HSE06@PBE predicts that Zn2SeO in No. 65 has a computed band gap of 1.1 eV. HSE03 predicts that the (11-20) surface of wurtzite CdTe in P63mc (9.2 Å film) has a computed band gap of 2.3 eV. Experiment gives CdTe (P63mc) a band gap of 1.47 eV (film, UV-Vis absorption).